Within PBEsol, cubic Ba2 Hf1 O6 Pb1 (Fm3̄m, No. 225) is found to have a frequency of the lowest Γ-point optical mode (negative values denote imaginary frequencies) of -98.28 cm-1.
Within PBE, monoclinic As2 Cr1 K1 O7 (C2, No. 5) is found to have a maximum site-projected spin moment of 2.968 μ_B.
orthorhombic As1 Ga1 In2 Sb2 (Imm2, No. 44) was studied in PBE, where its unit cell dimension a equals 4.482 angstrom, its lattice parameter b equals 13.49 angstrom, its c-axis length equals 6.331 angstrom, its mass per unit volume equals 5.358 g/cm^3, its nearest-neighbor distance averaged over all atoms equals 2.658 angstrom and its shortest Sb nearest-neighbour distance equals 2.688 angstrom.
Within LDA, trigonal Ge2 Pd3 Pt2 Sn3 (P3m1, No. 156) is found to have a volume per atom of 19.4 Å³/atom.
monoclinic yttrium orthoniobate (YNbO₄) (P2/c, No. 13) was studied in SevenNet-l3i5 (machine-learned potential), where its B0 equals 140 GPa.
Within r2SCAN, FeSi-type cobalt monosilicide is found to have an arithmetic mean of the Voigt and Reuss shear moduli of 130.9 GPa, a VRH-averaged elastic modulus E of 334.0 GPa, a second-order elastic constant C11 of 418.5 GPa, a second-order elastic constant C12 of 163.0 GPa, a second-order elastic constant C44 of 133.1 GPa and a polycrystalline Poisson's ratio ν (Hill average) of 0.276. Experimentally, CoSi (P213) has a C11 of 354.3 GPa (single crystal, 6.5 K, sound velocities), a C12 of 131.3 GPa (single crystal, 300 K) and a C44 of 118.5 GPa (single crystal, 6.5 K, sound velocities).
Within PW91, CdI2-type platinum(IV) selenide is found to have a DOS near EF (about ±0.2 eV) of 0.234 states/eV per atom.
Within PBEsol, ScInN2 (C2/m) (+0.5% biaxial strain in the (001) plane) is found to have a volume per atom of 12.0 Å³/atom.
Within GW (G0W0 from PBE), hexagonal lanthanum(III) oxide (P3̄m1, No. 164) is found to have a calculated energy band gap of 5.40 eV. Experiment gives La2O3 (P-3m1) a band gap of 6.0 eV (approximate).
Within r2SCAN, orthorhombic Ba3 Hf1 O9 Ti2 (Amm2, No. 38) is found to have a longest center-to-vertex distance in the Ti coordination polyhedron of 1.980 angstrom.
Within PBE, InGaAsSb (Pmm2) (+2.4% biaxial strain in the (001) plane) is found to have a strain energy Es of 7.097 meV per atom and a mean in-plane stress σ∥ (positive = tensile) of 1.569 GPa.
Within HSE06@PBE, LiCaP (P-62m) (-1% biaxial strain in the (0001) plane) is found to have a calculated minimum direct energy gap of 2.303 eV.
cubic Al2 Ni6 Tb3 (Im3̄m, No. 229) was studied in PBE, where its unit cell dimension a equals 8.921 angstrom.
Within PBE, monoclinic Ga1 Lu1 O3 (C2/m, No. 12) is found to have a mean Lu-site bond distance (CN = 6) of 2.223 angstrom.
tetragonal O6 Pb2 Sn1 Ti1 (P4mm, No. 99) was studied in r2SCAN, where its formation energy equals -2.12 eV atom⁻¹.
Sr2HfMnO6 (P4/mmm) (+1.5% uniaxial strain along [100]) was studied in SevenNet-l3i5 (machine-learned potential) (remark: not the ground state), where its strain energy Es equals 2.226 meV per atom and its σ_uniaxial (tensile > 0) equals 3.573 GPa.
Within TPSS, orthorhombic Mg6 Se1 Te7 Zn2 (Imm2, No. 44) (-2.25% biaxial strain in the (001) plane) (remark: doubtful: the result may have an error that comes from the set-up or the analysis) is found to have an average electron effective mass of 0.56 m₀.
Within PBEsol, Sr2ScNbO6 (Amm2) (+1.5% biaxial strain in the (010) plane) is found to have an average electron effective mass of 1.71 m₀.
Within PBEsol, orthorhombic tantalum(V) oxide (Ta₂O₅) (Cmmm, No. 65) (-1% biaxial strain in the (001) plane) (remark: doubtful) is found to have an average electron effective mass of 0.39 m₀.
rhombohedral Eu1 Se2 Zn1 (R3̄m, No. 166) was studied in LDA (VWN) (remark: doubtful), where its DOS near EF (about ±0.2 eV) equals 0.529 states/eV per atom and its spin polarization P close to the Fermi level equals 84.93 %.
Within HSE06@PBE, orthorhombic Mg1 O2 Sn1 (Pmm2, No. 25) is found to have a calculated energy band gap of 2.00 eV.
monoclinic Ag1 Ta3 W4 (Pm, No. 6) (+1% uniaxial strain along [010]) was studied in PBE, where its volume per atom equals 17.1 Å³/atom.
Within Buckingham (force field), anatase titania (I4₁/amd, No. 141) (+2% biaxial strain in the (001) plane) is found to have a strain energy Es of 11.63 meV per atom and a mean in-plane stress σ∥ (positive = tensile) of 7.950 GPa.
tetragonal titanium (Ti) (I4/mmm, No. 139) was studied in PBEsol, where its DOS near EF (about ±0.4 eV) equals 1.902 states/eV per atom and its energy relative to the P6/mmm phase equals 103.1 meV per atom.
Within PBEsol, orthorhombic Ag1 Pd1 Ti2 (Pmm2, No. 25) is found to have a formation energy of -0.24 eV atom⁻¹.
hexagonal Cu1 Ni3 Sn2 (P6̄m2, No. 187) was studied in MACE-MPA-0 (machine-learned potential), where its B0 equals 130 GPa.
Within LDA, Hf2MoS3Te3 (Cm) (remark: doubtful: it includes the strain energy of another functional's geometry) is found to have a formation energy of -0.95 eV atom⁻¹.
Within PW91, Sn3Ge (P-4m2) (-0.8% biaxial strain in the (001) plane) is found to have a volume per atom of 33.2 Å³/atom.
Within MACE-MPA-0 (machine-learned potential), AuIn4 (Ccce) is found to have a volume per atom of 25.7 Å³/atom.
Hf3TiC4 (Cmmm) (+4.5% shear strain between [010] and [100]) was studied in LAK, where its DOS near EF (about ±0.2 eV) equals 0.116 states/eV per atom.
Within r2SCAN, EuFe2As2 (I4/mmm) is found to have a net spin moment of 2.25 μB per atom. Experiment gives EuFe2As2 (Fmmm) a saturation moment per atom of 1.4 μB (in a saturating field, along c, 2 K, SQUID magnetometry).
BC2N (Pmm2) (+3% uniaxial strain along [010]) was studied in HSE06@PBE, where its calculated minimum direct energy gap equals 2.701 eV.